compound & symmetry & system & observed & theory & calculated band gap [eV] \\
\hline
MgZn$_{2}$S$_{3}$ & I$\bar{4}$m2 & - & - & PBE0@PBE & 4.38 \\
Nb$_{3}$Ga & Pm$\bar{3}$n & with the lattice vectors of Mo$_{3}$Ga & unstrained Nb3Ga (Pm-3n): band gap = 0 eV (a metal, no gap) & GGA-PBE & 0.00 \\
otavite (CdCO$_{3}$) & R$\bar{3}$c & 3 GPa & - & PBE0@PBE & 5.63 \\
MgTe & Cmc2$_{1}$ & - & MgTe (F-43m): band gap = 3.6 eV & HSE06@PBE & 3.27 \\
rock-salt SrO & Fm$\bar{3}$m & - & band gap = 5.8 eV & GW (G0W0 from PBE) & 4.81 \\
cubic AlP & - & (001) in-plane biaxial strain of -1.2% & unstrained AlP (F-43m): band gap = 2.5 eV & GW (G0W0 from PBE) & 2.20 \\
BN & P63/mmc & - & BN (hexagonal, P63/mmc): band gap = 6.4 eV (approximate) & GW (G0W0 from PBE) & 2.00 \\
α-Li$_{2}$O & - & (111) in-plane biaxial strain of +2.4% & unstrained Li2O (Fm-3m): band gap = 8.0 eV (single crystal) & GW (G0W0 from PBEsol) & 7.19 \\
NiB & Cmcm & -2.4% biaxial strain in the (100) plane & unstrained NiB (Cmcm): band gap = 0 eV (metallic, no gap) & WC & 0.00 \\
zinc-blende AlAs & F-43m & - & band gap = 2.16 eV (298 K) & LDA & 1.32 \\
normal spinel Mg2SnO4 & Fd-3m & - & - & HSE06@PBE & 3.71 \\
AlBN$_{2}$ & R3m & +1.6% (0001) biaxial strain, out-of-plane dimension fixed & - & HSE06@PBE & 4.50 \\
cuprite Cu$_{2}$O & - & 5 GPa & Cu2O (cuprite, Pn-3m) at ambient pressure: band gap = 2.0 eV & r²SCAN & 0.85 \\
GeSiC2 & R3m & +3% biaxial strain in the (0001) plane & - & PBE0@PBE & 2.02 \\
NaSbF$_{6}$ & Fm$\bar{3}$m & +3% axial strain in the [111] direction & - & HSE06@PBE & 7.69 \\
zinc-blende SiGe & - & (001) in-plane biaxial strain of -0.5% & Si0.5Ge0.5 (alloy, amorphous): optical gap = 1.45 eV (film, hydrogenated a-Si,Ge:H, about 50 at.% Ge, glow discharge, Tauc plot) & HSE & 1.07 \\
CaZn$_{2}$Sb$_{2}$ & P$\bar{3}$m1 & (0001) in-plane biaxial strain of -2% & unstrained CaZn2Sb2 (P-3m1): band gap = 0.26 eV (polycrystal, thermal gap from the Seebeck maximum) & GGA-PBEsol & 0.00 \\
ScGaN$_{2}$ & R$\bar{3}$m & 4 GPa & - & HSE03 & 2.40 \\
MgGeO$_{3}$ ilmenite & - & - & MgGeO3 (Pbca): optical gap = 5.68 eV (polycrystal, 295 K, diffuse reflectance) & HSE06@PBE & 5.72 \\
pyrite-type RhS$_{2}$ & - & - & - & HSE & 0.00 \\
MgZnO2 & P-4m2 & +1% biaxial strain in the (100) plane & Mg0.5Zn0.5O (alloy): band gap = 4.5 eV (film) & PBE0@PBE & 4.39 \\
KSnAs & P63mc & - & band gap = 0.65 eV (powder, diffuse reflectance) & HSE06@PBE & 0.84 \\
NaCuO$_{2}$ & C2/m & - & - & HSE & 2.49 \\
KMgBi & P4/nmm & - & band gap = 0.02 eV (single crystal, 5.2 K, scanning tunnelling spectroscopy) & MS2 & 0.54 \\
Cu2Al3 & P-3m1 & - & - & r²SCAN & 0.00 \\
SrGaGeH & P3m1 & - & - & GGA-PBEsol & 0.39 \\
zircon-type LuVO$_{4}$ & - & - & band gap = 3.79 eV (normal-incidence reflectance maximum) & LDA & 2.95 \\
Hf$_{2}$NbCN$_{2}$ & P$\bar{3}$m1 & - & - & LDA & 0.00 \\
Hf$_{3}$ZrN$_{4}$ & P$\bar{6}$m2 & - & - & PBE+SOC & 0.00 \\
wurtzite AlN & P63mc & at 1.5 GPa & AlN (2H, P63mc) at ambient pressure: band gap = 6.2 eV (direct) & PBE+D3(BJ) & 4.24 \\
YScInN$_{3}$ & P3m1 & - & - & GW (G0W0 from PBE) & 1.97 \\
magnesite (MgCO3) & R-3c & - & - & HSEsol & 7.02 \\